Crystal & Symmetry & Case & measured & Functional & Calculated band gap [eV] \\
\hline
Sn2SSe3 & P3m1 & under biaxial strain of -2.25% in the (0001) plane & - & HSE06@PBE & 1.04 \\
GaAlN2 & P4/mmm & +1.6% (001) biaxial strain, out-of-plane dimension fixed & - & LDA & 0.75 \\
InSe & P63/mmc & - & InSe (phase not stated): band gap 1.2 eV & vdW-DF-cx & 0.00 \\
Pb2SSe & P4/nmm & - & PbS0.5Se0.5 (alloy, Fm-3m): band gap 0.33 eV (300 K) & optB88-vdW & 0.38 \\
CdZnSSe & P3m1 & -1.6% axial strain in the [0001] direction & Cd0.5Zn0.5S0.5Se0.5 (wurtzite, P63mc): band gap 2.43 eV (film, 300 K, optical transmission) & LDA & 0.57 \\
Hf3Co3GeSi2 & P-6 & - & - & rVV10 & 0.00 \\
SiO2 & P6222 & - & SiO2 (phase not stated): band gap 9.0 eV (indirect) & PBE+D3(BJ) & 5.74 \\
MgZn3Sn2Si2N8 & C2 & +2.4% [100] uniaxial strain, lateral dimensions fixed & - & PBE & 1.26 \\